Simulation summary

Task: estimate the AM05 result for hexagonal Ba2LaAg6 (P6/mmm).
Answer: calculated band gap 0.00 eV

Task: estimate the HSE result for rhombohedral RbK4CuSb2 (R-3m).
Answer: calculated band gap 1.41 eV

Task: estimate the GGA-PBEsol result for Cu substituting for Ni (13-fold site) in Fe3Co4Pt3Ni2 (Pm) (1 in 6).
Answer: D(E) averaged from about 0.4 eV below to about 0.4 eV above EF 1.038 states/eV per atom, spin polarization around the Fermi energy -40.55 %, total spin magnetic moment of the cell 51.08 μ_B and maximum local spin moment 2.792 μ_B

Task: estimate the DFT-LDA result for orthorhombic Cu4Zn2SiGeS4Te4 (Amm2) (remark: doubtful: it includes the strain energy of another functional's geometry).
Answer: formation enthalpy -0.28 eV per atom

Task: estimate the GGA-PBEsol result for the (100) surface of TaIr2Ga (I4/mmm) (6.0 Å film).
Answer: WF 4.87 eV

Task: estimate the GGA-PBEsol result for the (110) surface plane of tetragonal Sc5Pt4Zn (P4/mmm) (9.4 Å thin film).
Answer: WF 3.71 eV

Q: What does r2SCAN+rVV10 give for monoclinic Ta3Co6AsP5 (C2/m) (dopants on nearby sites) (remark: doubtful: it includes the strain energy of another functional's geometry)?
A: The pair interaction energy E_int (negative values indicate attraction) is -0.027 eV.

Task: estimate the r²SCAN result for the Ta_Rh defect in cubic NbRh3 (Pm-3m) (doped with 3.7% tantalum).
Answer: D(E) averaged from about 0.4 eV below to about 0.4 eV above EF 0.605 states/eV per atom

Task: estimate the r2SCAN-L result for orthorhombic In3NP2 (Imm2).
Answer: calculated energy separation between the highest filled and lowest empty states 0.000 eV

Q: What does SevenNet-0 (machine-learned potential) give for a neutral F vacancy (site 2 of 6) in AuSb2F12 (P-1) (30-atom cell, from the pure elements) (remark: doubtful: it includes the strain energy of another functional's geometry)?
A: The defect formation enthalpy ΔHf is 2.25 eV.

Q: What does GGA-PBEsol give for a (101)-oriented slab of VMo4Si3 (ca. 11 Å thick, in the ordered crystal's own setting, outermost Mo sites occupied by Nb)?
A: The D(E) averaged from about 0.2 eV below to about 0.2 eV above EF is 0.821 states/eV per atom.

Task: estimate the SevenNet-l3i5+D3(BJ) (machine-learned potential) result for rhombohedral CBiO3 (R-3m).
Answer: atomic volume 13.6 Å3/atom

Q: What does MACE-MPA-0 (machine-learned potential) give for Sn3Si5Ge8 (R3m)?
A: The modulus of rigidity (Hill average) is 28.57 GPa, the VRH-averaged elastic modulus E is 74.63 GPa, the elastic modulus C11 is 103.8 GPa, the elastic modulus C12 is 44.06 GPa, the elastic modulus C13 is 42.05 GPa and the elastic modulus C33 is 113.8 GPa.

Task: estimate the SCAN result for the (10-10) surface plane of trigonal Ba2SrS3 (P-3m1) (15.2 Å thin film).
Answer: VBM depth below vacuum 3.83 eV

Task: estimate the HSE result for a neutral Ca vacancy (14-fold site) in Ca5Ga2Al (Fmmm) (32-atom cell).
Answer: D(E) averaged from about 0.4 eV below to about 0.4 eV above EF 0.535 states/eV per atom

When bulk PbHfO3 (perovskite, Pbam) is measured, the band gap is 3.4 eV (optical measurement).
Task: estimate the HSE result for the (11-20) surface plane of rhombohedral PbHfO3 (R-3) (5.6 Å thin film).
Answer: calculated min. direct gap 4.087 eV

When FeSi (P213) is measured, the band gap is 0.06 eV (B20, approximate value).
Q: What does r2SCANh give for epsilon-FeSi?
A: The calculated widest gap in the density of states around EF is 1.155 eV and the calculated energy separation between the highest filled and lowest empty states is 1.155 eV.

Task: estimate the GGA-PBEsol result for the (100) surface plane of tetragonal YTiGe (I4/mmm) (6.0 Å thin film).
Answer: D(E) averaged from about 0.2 eV below to about 0.2 eV above EF 1.318 states/eV per atom, spin polarization around the Fermi energy 6.21 % and maximum local spin moment 0.839 μ_B

Q: What does PET-OMat-S (machine-learned potential) give for tetragonal W8Mo (I4/mmm)?
A: The formation enthalpy is 0.00 eV per atom.

Task: estimate the r2SCAN+SOC result for the (001) surface plane of cubic ZrB12 (Fm-3m) (7.4 Å thin film).
Answer: E_surf 4.03 J m⁻²

Task: estimate the GGA-PBEsol result for the (101) surface plane of tetragonal Nb5Ga3 (I4/mcm) (4.5 Å thin film).
Answer: WF 4.21 eV

Task: estimate the DFT-LDA result for a sheet of MgAl2Se4 (R-3m) (2 layers).
Answer: VBM depth below vacuum 5.06 eV

Task: estimate the r²SCAN result for monoclinic Cd6SSe2Te3 (Cm).
Answer: length of lattice vector a 16.49 angstrom, length of lattice vector b 4.462 angstrom, c-axis lattice parameter 10.60 angstrom and angle between the a and c axes of the conventional cell 105.6 deg

Task: estimate the HSE result for the Sb_Bi defect in trigonal Zr6FeBi2 (P31m) (1 out of 6) (remark: doubtful: the cells may differ in a second way, such as a distortion that only some of them made, so their differences needn't come from the stated change).
Answer: D(E) averaged from about 0.4 eV below to about 0.4 eV above EF 0.552 states/eV per atom